First-principles data

Calculations on C14H9I (space group Pnma) (at a pressure of 6 GPa) with vdW-DF3-opt1 yield an electron effective mass of 0.71 m0.
Calculations on Co3 Ni1 Pd4 (space group Pmm2) with r²SCAN yield a mean density of states in a window of roughly ±0.2 eV centred on E_F of 0.867 states/eV per atom, a degree of spin polarisation around E_F of -71.57 % and a largest local spin magnetic moment μ_spin of 2.169 μ_B.
With ωB97X, we obtain for SrHOCl (space group P63mc) a theoretical direct gap E_g,dir of 11.15 eV.
With HSE06, we obtain for NpAs (space group Fm-3m) a theoretical energy gap of 0.00 eV.
Calculations on Ag2 Ge1 S2 Te1 (space group Imm2) ([001], [100] shear strain component = +4.5%) with HSE06 yield an average distance from each atom to its closest neighbor of 2.384 angstrom, a smallest first-neighbour distance of tellurium of 2.643 angstrom and a d_max from Te to its first coordination shell of 2.859 angstrom.
With r²SCAN, we obtain for TiNi3Au2 (space group Cmmm) an E_form of -0.23 eV per atom.
Calculations on La2PdPtGa4Al8 (space group I4/mmm) with r²SCAN yield a V/N of 18.9 A^3/atom.
With GGA-PBEsol, we obtain for MnCo2Pd5 (space group Cmmm) a mass density of 10.82 g/cm^3, an average distance from each atom to its closest neighbor of 2.664 angstrom, a lattice parameter along the a axis of 5.351 angstrom, a b lattice parameter of 7.522 angstrom, a unit-cell edge length c of 5.375 angstrom and an average Pd-site bond length (12 nearest neighbors) of 2.675 angstrom.
With GGA-PBEsol, we obtain for Mo1 Ta6 W5 (space group Immm) a compression modulus of 260 GPa.
With PET-MAD-S 1.6 (machine-learned potential), we obtain for Co1 In3 (space group P42/mnm) (+0.8% equibiaxial strain in (100)) a V/N of 20.6 A^3/atom. Experimentally, unstrained Co1 In3 (P42/mnm) has a volume of 20.68 Å³/atom (diffraction).
Calculations on Ag4 Ni5 (space group I4/mmm) with EAM (force field) yield a Voigt–Reuss–Hill shear modulus of 31.42 GPa, a modulus of elasticity (Hill average) of 86.63 GPa, a single-crystal elastic constant C11 of 181.8 GPa, a single-crystal elastic constant C12 of 70.10 GPa, a single-crystal elastic constant C13 of 105.6 GPa and a single-crystal elastic constant C33 of 144.3 GPa.
Calculations on Ge3 Hf5 (space group P63/mcm) (at a pressure of 8 GPa) with PET-OMat-S (machine-learned potential) yield a V/N of 18.1 A^3/atom.
Calculations on CaAg2CuF8 (space group I-4) with LDA (remark: doubtful: it includes the strain energy of another functional's geometry) yield an E_form of -2.06 eV per atom.
With PET-OMat-S (machine-learned potential), we obtain for S1 Se1 Zn2 (space group Cm) (ordered, space group Cm, 61% unlike pairs) an E_form of -0.76 eV per atom.
Calculations on TaVMo (space group Imma) with HSE06 yield a theoretical energy gap of 0.00 eV.
With HSE06, we obtain for Ca2 O8 V3 (space group C2/m) (-1.5% equibiaxial strain in (001)) a d_max from Ca to its first coordination shell of 2.390 angstrom and a lattice strain perpendicular to the (001) planes of 1.354 %.